Calculated properties

## scheelite strontium tungstate, uniaxially strained by +0.8% along [110]
GGA-PBEsol results
remark: without LO-TO splitting
highest-frequency Γ mode without LO–TO splitting: 914 1/cm
measured: unstrained SrWO4 (I41/a): highest zone-centre phonon = 921 cm⁻¹ (room-temperature Raman scattering)

## Zr2Zn3Ga (Pmm2)
MACE-MPA-0 (machine-learned potential) results
remark: without LO-TO splitting
highest-frequency Γ mode without LO–TO splitting: 242 1/cm